Calculated properties

[GFN1-xTB (tight binding)] WMoS2Se2 (P3m1), +1.5% biaxial strain in the (0001) plane: atomic volume = 18.6 Å³/atom
[PBE+D3(BJ)] monoclinic ordered Mg0.5Hg0.5Te5 (C2/m): atomic volume = 31.5 Å³/atom
[PET-MAD-S 1.6 (machine-learned potential)] SnGe2Si3N8 (Pm), -2.4% biaxial strain in the (010) plane: atomic volume = 11.4 Å³/atom
[SCAN] rhombohedral ordered Al0.5In0.5N (R-3m): atomic volume = 10.4 Å³/atom
[LDA] h-BN (P6_3/mmc), (0001)-plane biaxial strain: +1.5%: atomic volume = 9.1 Å³/atom; vs experimental value: unstrained BN (P63/mmc): volume = 9.04 Å³/atom (diffraction)
[PET-MAD-S 1.6 (machine-learned potential)] Ga5P3As2 (R3m), -1.5% biaxial strain in the (0001) plane: atomic volume = 20.7 Å³/atom
[PBE] hexagonal ZrWN2 (P-6m2): atomic volume = 11.3 Å³/atom
[MACE-MPA-0+D3(BJ) (machine-learned potential)] orthorhombic La2ScAl3O9 (Cmmm), under 8 GPa: atomic volume = 10.0 Å³/atom
[PET-OMAD-S (machine-learned potential)] tetragonal Hf2ZrNbO8 (P-4m2): atomic volume = 10.8 Å³/atom
[MACE-MPA-0 (machine-learned potential)] monoclinic Ti2NiAl5 (P2), under 16 GPa: atomic volume = 13.8 Å³/atom
[PBE] hexagonal Co2RhNiP2 (P-62m), +2% strain applied along the [0001] axis: atomic volume = 11.7 Å³/atom
[PBEsol] rutile-type SiO2: atomic volume = 7.9 Å³/atom; vs experimental value: volume = 7.77 Å³/atom (diffraction)
[r2SCAN] trigonal ordered Mg0.5Zn0.5Se (P3m1): atomic volume = 24.5 Å³/atom
[PBE] hexagonal ordered Sn0.5Ge0.5 (P6_3mc): atomic volume = 29.8 Å³/atom
[WC] NbP (P63/mmc): atomic volume = 19.0 Å³/atom
[PET-MAD-S 1.6 (machine-learned potential)] hexagonal Sc2TlP3 (P-6m2), under 5 GPa: atomic volume = 19.6 Å³/atom